{"compound": "Al1 Pd3", "space_group": "Pm-3m", "method": "TM", "density of states within about 0.2 eV of the Fermi level [states/eV per atom]": 0.807, "mean Fermi velocity [10⁵ m/s]": 3.474}
{"compound": "Ag1 Sr5", "space_group": "P4/mmm", "system": "(100) plane strained biaxially by +2%, remaining dimensions unchanged", "method": "PBEsol", "density of states within about 0.2 eV of the Fermi level [states/eV per atom]": 1.011, "mean in-plane stress, positive in tension [GPa]": 0.804}
{"compound": "Si", "space_group": "Ia-3", "system": "+3.6% uniaxial strain along [001], other dimensions held", "method": "PET-MAD-S 1.6 (machine-learned potential)", "energy relative to the unstrained cell [meV/atom]": 12.25, "uniaxial stress, positive in tension [GPa]": 5.855}
{"compound": "Mo1 O5 P1", "space_group": "C2/c", "system": "under 4 GPa pressure", "method": "PBEsol", "net moment [μB per atom]": 0.14}
{"compound": "Ag5PO4Te", "space_group": "P4/nmm", "method": "r2SCAN", "energy of formation [eV per atom]": -0.97}
{"compound": "As2 C1 Fe6", "space_group": "P-31m", "system": "under 10 GPa pressure", "method": "HSE03", "calculated band gap [eV]": 0.00}
{"compound": "manganese gallium selenide (MnGa₂Se₄)", "space_group": "I-4", "system": "+0.5% uniaxial strain parallel to [001]", "method": "MACE-MPA-0 (machine-learned potential)", "volume [Å³ per atom]": 25.8, "observed": "unstrained MnGa2Se4 (I-4): volume = 24.76 Å³/atom (diffraction)"}
{"compound": "Au1 Ga1 Nb1", "space_group": "P6₃/mmc", "method": "AM05", "energy of formation [eV per atom]": -0.24}
{"compound": "Ca2 Ga4 Na1", "space_group": "Immm", "system": "-0.75% (100) biaxial strain", "method": "PBEsol", "density of states within about 0.2 eV of the Fermi level [states/eV per atom]": 0.431, "mean in-plane stress, positive in tension [GPa]": -0.671}
{"compound": "Au1 La2 Li1 O2 S2", "space_group": "P-4m2", "method": "r2SCAN", "volume [Å³ per atom]": 18.0}
{"compound": "Ni2Cu4Al", "space_group": "R3m", "system": "-0.8% biaxial strain in the (0001) plane", "method": "PBEsol", "lattice constant a [Å]": 2.540, "lattice constant c [Å]": 42.57, "density [g/cm³]": 8.347, "mean distance to the nearest neighbour [Å]": 2.483, "shortest distance from Al to its first shell of neighbours [Å]": 2.433, "longest distance from Al to its first shell of neighbours [Å]": 2.568}
{"compound": "Cr5 Ga2 Ti1", "space_group": "P-4m2", "method": "r2SCAN", "lattice constant a [Å]": 4.650, "lattice constant c [Å]": 4.583, "density [g/cm³]": 7.496}